Computed values

GeO2 in P1 | HISS | theoretical band gap: 6.9 eV [experiment: GeO2 (rutile, P42/mnm): band gap = 4.6 eV]
CsLu2F7 in Cmmm | HSE06 hybrid DFT | theoretical band gap: 8.8 eV
luzonite-type In0.25Ga0.75P | HSE06 hybrid DFT | theoretical band gap: 2.1 eV
3R-WS2 in R3m, shear strain of +1.2% between the [11-20] and [1-100] directions | HSEsol | theoretical band gap: 1.6 eV [experiment: unstrained WS2 (3R, R3m): optical gap = 2.07 eV]
Cd3ZnSe4 in P-4m2 | DD-RSH-CAM | theoretical band gap: 2.1 eV
HfTiSnPtSe8 in P2/m | r2SCAN meta-GGA | theoretical band gap: 0.0 eV
ScPbIO6 in P312 | HISS | theoretical band gap: 4.5 eV
RhPt2Sn2 in P-3m1, with the lattice vectors of RhPt2Ga2 | DFT (PBEsol) | theoretical band gap: 0.0 eV
InGa3P3Sb in Pm, shear strain of +2.25% between the [010] and [100] directions | PBE0 | theoretical band gap: 1.2 eV
HfZr2CN2 in Imm2 | TM | theoretical band gap: 0.0 eV
TaWCN in Pm | DFT (PBEsol) | theoretical band gap: 0.0 eV
SrPb5Te6 in C2/m, at p = 3 GPa | HSE06 hybrid DFT | theoretical band gap: 1.5 eV
CsRb2At3 in P-3m1, (0001)-plane biaxial strain: +0.5% | AM05 | theoretical band gap: 3.1 eV
Co2NiAl3 in P4/mmm | TPSS | theoretical band gap: 0.0 eV
NbZrCGe in P-6m2 | HSE12s | theoretical band gap: 0.0 eV
ordered PbSe0.25Te0.75 in P4/mmm, (110)-plane biaxial strain: +3% | LC-ωPBE | theoretical band gap: 4.8 eV
WPt5 in P2/m | HSEsol | theoretical band gap: 0.0 eV
HfMo in Cmm2 | mBEEF | theoretical band gap: 0.0 eV
BaSnS2 in Pm | AM05 | theoretical band gap: 0.7 eV [experiment: BaSnS2 (monoclinic, P21/c): band gap = 2.4 eV]
AgNi2Sn in P4/mmm | AM05 | theoretical band gap: 0.0 eV
RbKAuAs in P21/m | DFT-LDA | theoretical band gap: 0.9 eV
ordered Cd0.25Zn0.75S in R3m, at p = 0.5 GPa | HSE12 | theoretical band gap: 3.0 eV [experiment: Cd0.25Zn0.75S (alloy, P63mc): band gap = 3.2 eV (film, optical absorption)]
AlN in P42/mnm, uniaxial strain ∥ [110]: +3%, transverse dimensions constant | HSE06 hybrid DFT | theoretical band gap: 5.0 eV [experiment: unstrained AlN (hexagonal): band gap = 6.2 eV (300 K, direct)]
CsLiZnS2 in I-4m2 | DFT (PBEsol) | theoretical band gap: 2.6 eV